First-principles data

zirconium niobium nickel phosphide (Zr₄NbNi₄P₄) (I4/m) / r2SCAN / G: 101 GPa / modulus of elasticity in tension: 258 GPa
weberite-type Dy₃TaO₇ (C222₁) / r2SCAN / G: 90 GPa / modulus of elasticity in tension: 225 GPa
Ba5In (C2/m) / r2SCAN+rVV10 / G: 8 GPa / modulus of elasticity in tension: 18 GPa
Rh (Fm-3m) / r2SCAN / G: 163 GPa / modulus of elasticity in tension: 411 GPa [measured: shear modulus 149 GPa, Young's modulus 378.54 GPa]
Zr₂CN (R3̄m) / r2SCAN / G: 177 GPa / modulus of elasticity in tension: 428 GPa
uranium boride (UB₄) (P4/mbm) / r2SCAN / G: 189 GPa / modulus of elasticity in tension: 423 GPa [measured: shear modulus 191.6 GPa (polycrystal, resonant ultrasound), Young's modulus 441.3 GPa (293 K)]
Y4CuTe3 (Cmmm) / r2SCAN+rVV10 / G: 30 GPa / modulus of elasticity in tension: 78 GPa
Ga₅Sb₃Te₃ (Pmm2) / r2SCAN+rVV10 / G: 24 GPa / modulus of elasticity in tension: 61 GPa
U-Os compound UOs₂ (P6₃/mmc) / r2SCAN / G: 29 GPa / modulus of elasticity in tension: 83 GPa
W-Mo compound W₃Mo (Fm3̄m) / r2SCAN / G: 149 GPa / modulus of elasticity in tension: 386 GPa
barium gold gallium fluoride (Ba₄Au₇GaF₃₂) (P1) / r2SCAN / G: 10 GPa / modulus of elasticity in tension: 26 GPa
Li-Mg-Ag compound LiMgAg₃ (P2₁/m) / r2SCAN / G: 24 GPa / modulus of elasticity in tension: 64 GPa
Cs₂₄Cr₇O₂₄(AsO₄) (P1) / r2SCAN / G: 13 GPa / modulus of elasticity in tension: 34 GPa
CuInGeSe₄ (I4̄) / r2SCAN / G: 23 GPa / modulus of elasticity in tension: 57 GPa
ZrTeS (P2₁/m) / r2SCAN+rVV10 / G: 18 GPa / modulus of elasticity in tension: 43 GPa
Mo₂BC (Cmcm) / PBEsol / G: 201 GPa / modulus of elasticity in tension: 504 GPa [measured: Young's modulus 460 GPa (orthorhombic)]
Sc2RhGa (Fm-3m) / r2SCAN+rVV10 / G: 44 GPa / modulus of elasticity in tension: 117 GPa
LaGaOS2 (Pbcm) / r2SCAN+rVV10 / G: 42 GPa / modulus of elasticity in tension: 110 GPa
Pd-Be compound Pd₂Be (I4/mmm) / PBEsol / G: 77 GPa / modulus of elasticity in tension: 204 GPa
Sn₂SeS (Pmc2₁) / r2SCAN+rVV10 / G: 21 GPa / modulus of elasticity in tension: 51 GPa
Ni-Ru-Ga compound NiRuGa₂ (P4/mmm) / r2SCAN / G: 90 GPa / modulus of elasticity in tension: 234 GPa
pyroxmangite (MnSiO3) (P-1) / r2SCAN+U / G: 47 GPa / modulus of elasticity in tension: 122 GPa
famatinite-type Cu₃SbSe₄ / r2SCAN+rVV10 / G: 23 GPa / modulus of elasticity in tension: 62 GPa [measured: shear modulus 19 GPa (298 K), Young's modulus 53 GPa (298 K)]
yttrium iridium oxide (YIrO₄) (P2₁/c) / r2SCAN / G: 54 GPa / modulus of elasticity in tension: 146 GPa